Computed values

1. Ag5PS4Cl2 (Amm2, No. 38): GGA-PBE computed band gap E_g 1.34 eV [measured: optical gap = 2.71 eV (at room temperature, by diffuse reflectance)]
2. monoclinic H2CdO2: HSE06@PBE computed band gap E_g 3.24 eV [measured: H2CdO2 (P-3m1): band gap = 4.45 eV (nanostructure, 40 nm, optical absorption)]